Calculations on a sheet of GaAsP2 (+0.75% uniaxial strain along a shortest lattice vector) with GGA-PBE (remark: doubtful) yield an ionization potential (IP) of 5.60 eV.
With r²SCAN, we obtain for delta′-niobium nitride (P63/mmc) a bulk elastic modulus of 323 GPa. Experiment gives NbN (hexagonal epsilon-NbN, P63/mmc) a bulk modulus of 360 GPa (powder, synchrotron XRD in diamond-anvil cell).
With GGA-PBE, we obtain for cadmium germanium nitride (CdGeN2) (P3m1) ((0001) plane strained biaxially by +1%) (remark: doubtful) a distance from germanium to the closest atom in its first coordination shell of 1.789 Å and a maximum distance from Ge to its first-shell neighbors of 1.789 Å.
With PBE+D3(BJ), we obtain for Ga2Al3As4Bi (R3m) a mean atomic volume of 24.7 Å³/atom.
With MACE-MPA-0+D3(BJ) (machine-learned potential), we obtain for Li9P2N (R-3m) (+3% biaxial strain in the (10-10) plane, other dimensions held) a ΔE vs. the undeformed cell of 8.644 meV atom⁻¹ and an average in-plane normal stress (+ tensile, − compressive) of 2.689 GPa.
With PBE+D3(BJ), we obtain for ZnSn5O6 (P4mm) a m_e* of 0.36 mₑ.
Calculations on cubic potassium hexachlorotellurate (pressure: 4 GPa) with B3LYP yield a calculated smallest direct gap of 3.732 eV.
Calculations on ordered Ba0.5Sr0.5HfO3 (P4/mmm) (+1% [110] uniaxial strain) with RPBE yield a ΔE vs. the undeformed cell of 0.916 meV atom⁻¹ and a uniaxial tensile stress (negative in compression) of 2.238 GPa.
With PET-OMAD-S (machine-learned potential), we obtain for ZrSn3Te8 (R-3m) a mean atomic volume of 30.7 Å³/atom.
With GGA-PBE, we obtain for B5N4P (R3m) ((0001) plane strained biaxially by -4.5%) a strain perpendicular to the (0001) plane of 2.598 %.
With LDA, we obtain for CdMnSe2 (R-3m) a net magnetic moment μ of 0.00 μB per atom.
Calculations on Sc2GaN3 (P-3m1) with PET-MAD-S 1.6 (machine-learned potential) yield an enthalpy of formation of -1.54 eV/atom.
Calculations on Ge2InSb3Se8 (C222) with MACE-MPA-0 (machine-learned potential) (remark: without LO-TO splitting) yield a top zone-centre optical mode of 169 cm⁻¹.
With rVV10, we obtain for BN (P63/mmc) (-0.5% biaxial strain in the (0001) plane) a lowest zone-center optical phonon frequency (negative if imaginary) of 36.31 cm⁻¹.
Calculations on stannite copper cadmium tin selenide with r²SCAN (remark: without LO-TO splitting) yield a top zone-centre optical mode of 228 cm⁻¹.
With PET-OMAD-S (machine-learned potential), we obtain for ordered Sn0.1Si0.4Ge0.5 (R3m) an enthalpy of formation of 0.05 eV/atom.